Q: What does LDA give for zinc-blende InN ((001)-plane biaxial strain: +2.4%, cell clamped out of plane)?
A: The E$_{strained}$ − E$_{unstrained}$ is 15.64 meV/atom and the average in-plane stress (tensile positive) is 6.810 GPa.

Task: estimate the PBEsol result for BaScAgS$_{2}$Se (space group Cmcm).
Answer: effective mass of electrons 0.91 mₑ

Task: estimate the r2SCAN result for SiGe (space group R$\bar{3}$m) (+1% equibiaxial strain in (11$\bar{2}$0)).
Answer: lowest optical-branch frequency at the BZ center (negative for an imaginary mode) 60.78 cm⁻¹

Task: estimate the HSE06 result for the palladium nickel boride PdNiB$_{2}$ (space group Pmn2$_{1}$).
Answer: ΔH$_{f}$ -0.12 eV/atom

Task: estimate the PET-MAD-S 1.6 (machine-learned potential) result for Mg$_{2}$Zn$_{3}$STe$_{4}$ (space group R3m) (remark: without LO-TO splitting).
Answer: highest-frequency Γ mode without LO–TO splitting 316 cm⁻¹

Q: What does LDA (VWN) give for CsCl-type ZrRu?
A: The calculated E$_{g}$ is 0.00 eV.

Q: What does MACE-MPA-0 (machine-learned potential) give for the lanthanum iron zinc oxide La$_{2}$FeZnO$_{6}$ (space group R$\bar{3}$) (remark: without LO-TO splitting)?
A: The highest-frequency Γ mode without LO–TO splitting is 438 cm⁻¹.

Task: estimate the PBEsol result for Mg3Te2Se (space group Immm).
Answer: speed of sound (shear waves, polycrystal) 2.751 km s⁻¹ and θ$_{D}$ from elastic constants 314.9 K

Q: What does PBEsol give for La4Cu2O (space group I4/mmm)?
A: The lowest optical-branch frequency at the BZ center (negative for an imaginary mode) is 46.44 cm⁻¹.

Q: What does r2SCAN+D3(BJ) give for Hf$_{2}$ZrS$_{2}$Te$_{2}$Se$_{2}$ (space group C2/m)?
A: The calculated density is 6.492 g/cm^3, the mean nearest-neighbour (NN) spacing is 2.652 Å, the unit cell dimension a is 14.55 Å, the lattice parameter b is 3.754 Å, the c is 9.049 Å and the angle between the a and c axes of the conventional cell is 106.6 °.

Task: estimate the PBEsol result for the Ta-Nb-W-V compound TaNb$_{2}$W$_{2}$V (space group Cmmm) (remark: without LO-TO splitting).
Answer: highest-frequency Γ mode without LO–TO splitting 229 cm⁻¹

Q: What does HSE06 give for In$_{2}$SnTe$_{4}$S (space group P1)?
A: The calculated E$_{g}$ is 0.97 eV.

Task: estimate the OFR2 result for Cd$_{4}$Te$_{3}$Se (space group P$\bar{4}$3m).
Answer: energy of mixing ΔE$_{mix}$ (reference states: CdTe and CdSe, both in space group F$\bar{4}$3m) 9.798 meV/atom

Q: What does SCAN0 give for Al$_{4}$PAsSb$_{2}$ (space group R3m)?
A: The calculated E$_{g}$ is 1.96 eV.

Task: estimate the HISS+SOC result for Bi2OS2 (space group Ibam) (+3% shear strain between [100] and [001]).
Answer: calculated direct gap E$_{g}$,dir 2.073 eV
Experiment gives unstrained Bi2OS2 (tetragonal layered, CeOBiS2 type, P4/nmm) a band gap of 0.99 eV (powder, diffuse reflectance).

Task: estimate the optB88-vdW result for Ca2V2O7 (space group C2/m) (remark: doubtful).
Answer: m$_{h}$* (harmonic average over directions) 3.008 mₑ

Q: What does TM give for Ba$_{3}$SeO$_{6}$ (space group R$\bar{3}$)?
A: The average volume per atom is 15.8 Å3/atom.

Q: What does LDA give for Bi$_{4}$Sb$_{2}$S$_{3}$ (space group P$\bar{3}$m1) (+2.25% equibiaxial strain in (0001))?
A: The E$_{strained}$ − E$_{unstrained}$ is 7.705 meV/atom and the average in-plane stress (tensile positive) is 2.079 GPa.

Q: What does HSE06 give for TiSi3C4 (space group R3m)?
A: The lowest optical-branch frequency at the BZ center (negative for an imaginary mode) is 116.5 cm⁻¹.

Q: What does r2SCAN give for InPO4 (space group F-43m)?
A: The lowest optical-branch frequency at the BZ center (negative for an imaginary mode) is -118.7 cm⁻¹.

Q: What does r2SCAN give for LiTlZrF6 (space group P312) (-1.5% biaxial strain in the (0001) plane)?
A: The E$_{strained}$ − E$_{unstrained}$ is 1.302 meV/atom and the average in-plane stress (tensile positive) is -0.830 GPa.

Q: What does MACE-MPA-0 (machine-learned potential) give for the cadmium oxide CdO (space group R3m)?
A: The lowest optical-branch frequency at the BZ center (negative for an imaginary mode) is 34.01 cm⁻¹.

Task: estimate the HSE06 result for TiSi2C3 (space group P3m1) (at 15 GPa).
Answer: calculated direct gap E$_{g}$,dir 1.778 eV

Task: estimate the PET-OMAD-S (machine-learned potential) result for YLuPAsO8 (space group I-4m2).
Answer: G$_{Hill}$ 58.77 GPa, VRH-averaged elastic modulus E 153.7 GPa, C$_{11}$ 228.3 GPa, C$_{12}$ 54.92 GPa, C$_{13}$ 86.83 GPa and C$_{33}$ 306.2 GPa